Simulation summary

K5RbS6 [Amm2, #38], (100) biaxial strain, ε = -4.5%; r2SCAN+D4; volume per atom: 29.5 A^3/atom
BaSrZrSnO6 [F-43m], +3% uniaxial strain along [001]; DFT-PBEsol; volume per atom: 14.2 A^3/atom
SnGeO4 [P321]; rigid-ion Morse (force field); volume per atom: 23.1 A^3/atom
ordered MoS0.5SeTe0.5 [P2_1/m, #11], (001) biaxial strain, ε = +2.4%; r2SCAN+D3(BJ); volume per atom: 22.2 A^3/atom
AgAuLi2Sn2 [P-6m2, #187]; PET-OMAD-S (machine-learned potential); volume per atom: 19.0 A^3/atom
IrScSi3 [I4mm, #107]; DFT-PBE; volume per atom: 16.4 A^3/atom
Fe3Sn [Pm-3m, #221]; DFT-r2SCAN; volume per atom: 14.0 A^3/atom [experiment: Fe3Sn (P63/mmc): volume = 13.98 Å³/atom (diffraction)]
AlAs2Tl [P4/mmm, #123]; revPBE; volume per atom: 24.1 A^3/atom
CGeSi2 [P-4m2, #115]; DFT-PBEsol; volume per atom: 14.9 A^3/atom
alpha-CNb2 [Pnma, #62], (001) biaxial strain, ε = +2.25%; PET-OMAD-S (machine-learned potential); volume per atom: 14.2 A^3/atom
Cs4CdPb3Br12 [Im-3m], +2.4% biaxial strain in the (001) plane; DFT-PBEsol; volume per atom: 40.1 A^3/atom
AlCuN4Si2 [I-4, #82]; PET-OMAD-S+D3(BJ) (machine-learned potential); volume per atom: 9.6 A^3/atom
AuBiTe2 [P3m1, #156]; PET-OMat-S (machine-learned potential); volume per atom: 37.9 A^3/atom
CMoNZr [P3m1, #156]; MACE-MPA-0 (machine-learned potential); volume per atom: 11.7 A^3/atom
Co3NiSi8 [Cmmm], -2% uniaxial strain along [010]; DFT-PBEsol; volume per atom: 12.5 A^3/atom
OSn [Pmn2_1, #31], ε_[001] = -1%, uniaxial; revPBE+D3(BJ) (remark: doubtful: it relaxed to a cell whose proportions differ from the given one's by over 8%); volume per atom: 17.5 A^3/atom [experiment: unstrained OSn (P4/nmm): volume = 18.13 Å³/atom (296 K, diffraction)]
HfMoN2 [P4/mmm, #123]; AM05; volume per atom: 10.7 A^3/atom
Se3Cl2 [P21/c], -1.2% uniaxial strain along [100]; r2SCAN+D3(BJ); volume per atom: 26.0 A^3/atom
B1 OSr; revPBE+D3(BJ); volume per atom: 17.1 A^3/atom [experiment: volume = 17.01 Å³/atom (diffraction)]
ordered In0.5Al0.5N [R-3m, #166], (0001) biaxial strain, ε = +1%; WC; volume per atom: 10.6 A^3/atom
Ge2Sc2Se5 [P-3m1, #164]; DFT (LDA); volume per atom: 22.0 A^3/atom
NaH4N3C3O4 [P-1, #2]; PET-MAD-S 1.6+D3(BJ) (machine-learned potential); volume per atom: 9.5 A^3/atom [experiment: volume = 9.97 Å³/atom (296 K, diffraction)]
ordered Hg0.5Zn0.5Se [P3m1, #156], (10-10) biaxial strain, ε = +0.8%; DFT-PBEsol; volume per atom: 25.8 A^3/atom
B3 OZn; PET-MAD-S 1.6+D3(BJ) (machine-learned potential); volume per atom: 11.7 A^3/atom [experiment: OZn (P63mc): volume = 11.90 Å³/atom (298 K, diffraction)]